Computed values

[DFT-r2SCAN] orthorhombic B4V3 (No. 71): cell volume per atom = 8.4 Å³/atom; vs expt.: volume 8.52 Å³/atom (diffraction)
[HSE06 + spin-orbit coupling] rhombohedral ScSe3Si (No. 148), p-type carriers: Seebeck coefficient (1e+18 cm⁻³ doping, 300 K) = 686 μV K⁻¹, Seebeck coefficient (1e+19 cm⁻³ doping, 300 K) = 488 μV K⁻¹, Seebeck coefficient (1e+20 cm⁻³ doping, 300 K) = 292 μV K⁻¹, Seebeck coefficient (1e+21 cm⁻³ doping, 300 K) = 118 μV K⁻¹
[DFT-r2SCAN] NASICON-type AgO12P3Ti2: u_rms,∥c(O, 298 K) = 0.114 angstrom, O RMS displacement ⊥ c at 298 K = 0.117 angstrom
[HSE06 + spin-orbit coupling] orthorhombic Ba3S5Si (No. 62), free carriers (electrons): (S²σ/τ)_max at T = 300 K = 8.4 ×10¹⁰ W/(m K² s), (S²σ/τ)_max at T = 600 K = 18 ×10¹⁰ W/(m K² s), (S²σ/τ)_max at T = 900 K = 22 ×10¹⁰ W/(m K² s)
[DFT-r2SCAN] cubic CuPt7 (No. 225), T = 300 K: wavenumber below which vibrational modes carry 50% of the heat current = 67 cm^-1, wavenumber below which vibrational modes carry 90% of the heat current = 141 cm^-1
[DFT-r2SCAN] Ag6PdF12 (R-3) (remark: may be too low, without LO-TO splitting): upper limit of the phonon spectrum = 539 cm^-1
[DFT-r2SCAN] orthorhombic IrMn2 (No. 63): mean force-constant self-term for Mn = 145 N/m, mean force-constant self-term for Ir = 180 N/m
[DFT-r2SCAN] orthorhombic GeO8Ti3 (No. 21), T = 600 K: third- to second-order force ratio F3/F2 in percent at classical thermal displacements = 19, four-phonon scattering as a percentage of all scattering of heat-carrying phonons = 12, percentage of lattice thermal conductivity from wave-like tunnelling = 20